DFT results

Within PBE, monoclinic Ru2NbVN4 (space group #8) (-1.2% isotropic strain within the (001) plane) is found to have a density of states within about 0.2 eV of the Fermi level of 0.500 states/eV per atom, an energy relative to the unstrained cell of 3.947 meV/atom and a mean in-plane stress, positive in tension of -5.352 GPa.

tetragonal ordered Sc0.5In0.5N (space group #123) was studied in r²SCAN (remark: doubtful), where its hole mass (harmonic mean over directions) equals 0.522 m_e.

tetragonal KLi2AuO2 (space group #107) was studied in PBEsol+D3(BJ), where its mean electron mass equals 1.15 electron masses.

trigonal ordered Cd0.5Zn0.5Te (space group #156) was studied in LDA, where its lowest optical phonon at the zone centre (negative if imaginary) equals 33.84 cm⁻¹.

monoclinic PdPt3Ge2Si2 (space group #6) (in the PdNi3Ge2Si2 lattice) was studied in PBEsol, where its mean distance to the nearest neighbour equals 2.369 Å and its mean distance from the Pt site to its 10 nearest neighbours equals 2.558 Å.

Within PBE, orthorhombic Hf3VO8 (space group #38) is found to have a volume of 10.9 Å³ per atom.

As measured, unstrained AlPO4 (phase not stated) has a static permittivity of 3 (microwave dielectric ceramic). Within r²SCAN, tetragonal AlPO4 (space group #82) (-2% isotropic strain within the (001) plane) is found to have a static permittivity of 3.7.

Within GLLB-SC, trigonal Cs4RhCuC4 (space group #164) is found to have a computed smallest direct gap of 2.427 eV.

In the lab, RuGa (Pm-3m) shows a formation enthalpy of -70.8 kJ/mol, or -0.3669 eV/atom (powder, high-temperature direct synthesis calorimetry). CsCl-type RuGa was studied in LDA (remark: doubtful: it includes the strain energy of another functional's geometry), where its energy of formation equals -0.28 eV per atom.

tetragonal CrO (space group #131) was studied in PBEsol0, where its net moment equals 0.00 μB per atom.

tetragonal PbZnTe2 (space group #115) was studied in PBEsol, where its density equals 6.117 g/cm³, its mean distance to the nearest neighbour equals 2.765 Å, its lattice constant a equals 4.484 Å, its lattice constant c equals 7.126 Å and its mean distance from the Pb site to its 4 nearest neighbours equals 3.102 Å.

Within PBEsol, tetragonal ordered InP0.5Sb0.5 (space group #115) is found to have a lowest optical phonon at the zone centre (negative if imaginary) of 46.55 cm⁻¹.

Experiment gives NbB2 (P6/mmm) a Young's modulus of 630 GPa. Within r²SCAN, AlB2-type NbB2 (space group #191) is found to have a density of states within about 0.2 eV of the Fermi level of 0.322 states/eV per atom, a mean Fermi velocity of 8.589 10⁵ m/s, a shear modulus (Hill average) of 211.2 GPa, a Young's modulus (Hill average) of 512.2 GPa, an elastic constant C11 of 609.5 GPa and an elastic constant C12 of 127.5 GPa.

Within MACE-MPA-0 (machine-learned potential), PtCuAl4 (space group I422) is found to have an energy of formation of -0.48 eV per atom.

Within LDA, Ga3AlAsP2Sb (space group Amm2) (remark: doubtful) is found to have a hole mass (harmonic mean over directions) of 0.287 m_e.

tetragonal ZrTiCo2Sb2 (space group #115) was studied in BLYP, where its computed smallest direct gap equals 1.054 eV.

Within HSE06, orthorhombic YGa2N3 (space group #63) (in the YSc2N3 lattice) is found to have a computed band gap of 0.68 eV.

Within PBEsol, Sc4GaAl3N8 (space group Pm) (+1% uniaxial strain along [100]) is found to have a hole mass (harmonic mean over directions) of 0.327 m_e, an energy relative to the unstrained cell of 1.183 meV/atom and a uniaxial stress, positive in tension of 3.917 GPa.

Within PBE, hexagonal TaScS2 (space group #187) is found to have an energy of formation of -0.96 eV per atom.

Within PBEsol, cubic CsRbSnCl6 (space group #216) is found to have a volume of 29.7 Å³ per atom.

Within PBE, cubic ordered Si0.625Ge0.375 (space group #215) (-1.2% isotropic strain within the (111) plane) is found to have a hole mass (harmonic mean over directions) of 0.173 m_e, an energy relative to the unstrained cell of 3.738 meV/atom and a mean in-plane stress, positive in tension of -2.374 GPa.

rhombohedral LaYAl2O6 (space group #155) (-0.5% isotropic strain within the (0001) plane) was studied in SevenNet-0 (machine-learned potential), where its energy relative to the unstrained cell equals 0.683 meV/atom and its mean in-plane stress, positive in tension equals -2.031 GPa.

trigonal ordered Hg0.5Zn0.5S (space group #156) (2 GPa) was studied in LDA, where its change in volume equals -2.579 %.

trigonal Li6Cr2MnF18 (space group #164) was studied in r²SCAN, where its net moment equals 0.26 μB per atom.